DFT results

Within HSE06, tetragonal Ag32F40InLi7 (P-4, #81) is found to have a calculated energy gap of 0.0 eV. Within r2SCAN, monoclinic AgBa12Lu23O48 (Pm, #6) is found to have a calculated energy gap of 0.6 eV. Within HSE06+D3, cubic Al6Cd4Te13 (I-43m, #217) is found to have a calculated energy gap of 1.4 eV. BeCN2 (Pnma) was studied in HSE06, where its calculated energy gap equals 3.3 eV. monoclinic Li2Ni23O24 (P2/m, #10) was studied in r²SCANh, where its calculated energy gap equals 3.9 eV. hexagonal Al2NNaO2 (P63/mmc, #194) was studied in r2SCAN, where its calculated energy gap equals 4.4 eV. Within r²SCANh, monoclinic BCuSSe (Cc, #9) is found to have a calculated energy gap of 2.3 eV. When GaAs0.5Sb0.5 (alloy, F-43m) is measured, the band gap is 0.81 eV. CuPt-ordered Ga2SbAs (R3m) was studied in HSE06, where its calculated energy gap equals 0.1 eV. tetragonal BiO4Sc (P4/m, #83) was studied in HSE06, where its calculated energy gap equals 2.5 eV. Within HSE06, triclinic BCa3O32V12 (P1, #1) is found to have a calculated energy gap of 1.9 eV. As measured, CuNbO3 (C2/m) has a band gap of 2.0 eV. monoclinic CuNbO3 (C2/m, #12) was studied in HSE06, where its calculated energy gap equals 2.2 eV. ZrTi2Ta2MoO14 (P21/m) was studied in HSE06, where its calculated energy gap equals 2.8 eV. Within G0W0 with spin-orbit coupling, triclinic Bi8Mo7S12Se14 (P1, #1) is found to have a calculated energy gap of 0.2 eV. Within r2SCAN, Ba6IrO8 (Fm-3m) is found to have a calculated energy gap of 0.3 eV. Zr4MoC2N2 (I4/mmm) was studied in r2SCAN, where its calculated energy gap equals 0.0 eV. Within HSE06, orthorhombic BaI3In (Pnma, #62) is found to have a calculated energy gap of 3.0 eV. Within r²SCAN+rVV10, triclinic ordered Ba1.5Sr0.5C3 (P1, #1) is found to have a calculated energy gap of 0.6 eV. Within DD-r²SCANH with spin-orbit coupling, monoclinic Ca3Ge2Li4N6 (C2/m, #12) is found to have a calculated energy gap of 4.6 eV. monoclinic O7Si3Sr (P21, #4) was studied in HSE06, where its calculated energy gap equals 6.7 eV. Within DD-r²SCANH with spin-orbit coupling, tetragonal ordered Ga0.5Al0.5Sb (I-42d, #122) is found to have a calculated energy gap of 1.2 eV. Within r2SCAN, monoclinic AuO6Y3 (C2/m, #12) is found to have a calculated energy gap of 2.2 eV. orthorhombic Au2Hg2Pd9Sb2Sn (Cmmm, #65) was studied in r2SCAN, where its calculated energy gap equals 0.0 eV. Within HSE06, cubic Au3Nd3Sb4 (I-43d, #220) (remark: 4f levels left out) is found to have a calculated energy gap of 0.9 eV. Within HSE06, LiPaO3 (R-3c) is found to have a calculated energy gap of 5.2 eV.